DFT results

crystal; space group; system; method; remark; result; experiment
MgZnO2; Cm; +3% biaxial strain in the (001) plane; PBE+D3(BJ); -; average electron effective mass 0.25 m_0; -
GaYO3; P63cm; in the unit cell of ScGaO3; r2SCAN meta-GGA; -; "C44 116.0 GPa; Poisson's ratio (Voigt–Reuss–Hill average) 0.357; polycrystalline P-wave velocity 7.870 km/s; isotropic aggregate V_S 3.708 km/s; θ_D from elastic constants 561.0 K"; -
BiAuP2O7; C2; -; MACE-MPA-0 (machine-learned potential); -; bulk modulus B 60 GPa; -
Nb2AsP; Cm; -; PET-MAD-S 1.6 (machine-learned potential); -; V/N 17 A^3/atom; -
YGaN2; R-3m; -; DFT (PBE); -; V/N 12 A^3/atom; -
α-Si3N4; -; -; PET-OMat-S+D3(BJ) (machine-learned potential); -; E_f -1.3 eV/atom; formation enthalpy = -1.227 eV/atom (powder, 298.15 K, fluorine combustion calorimetry)
WTi; P21/m; -; r2SCAN meta-GGA; -; "density of states N(E) averaged over approximately E_F ± 0.2 eV 1.074 states/eV per atom; average Fermi velocity 3.567 10⁵ m/s"; -
SnBr2; Pnma; -2.4% biaxial strain parallel to (001); vdW-DF-C09; -; V/N 29 A^3/atom; -
TeMoO6; P4mm; in the unit cell of WMoO6; DFT (PBE); doubtful: the gap is so narrow that the bands may be crossed or inverted; calculated lowest direct bandgap 0.786 eV; -
AlGa2As3; P3m1; -; DFT (PBEsol); -; "⟨d_NN⟩ 2.453 Å; unit-cell parameter a 4.012 Å; c 9.806 Å; mean As-site bond distance (CN = 4) 2.455 Å"; -
L12 Ni3Cu; -; -; DFT (PBEsol); -; largest atomic spin magnetic moment 0.487 Bohr magnetons; -
RuCo3PtSi10; Imm2; -; DFT-LDA; -; density of states N(E) averaged over approximately E_F ± 0.4 eV 0.388 states/eV per atom; -
TiMgO3; R3m; -; DFT (PBE); -; lowest zone-centre optic mode frequency (negative when imaginary) -84.45 cm-1; -
rutile TiO2; P42/mnm; -; rigid-ion Morse (force field); -; bulk modulus B 227 GPa; bulk modulus = 217.1 GPa (rutile, adiabatic)
Al2LuLaO6; P4/mmm; -; DFT-LDA; -; lowest zone-centre optic mode frequency (negative when imaginary) -101.6 cm-1; -
BiScLa2O6; R3; -; SevenNet-0 (machine-learned potential); -; E_f -2.9 eV/atom; -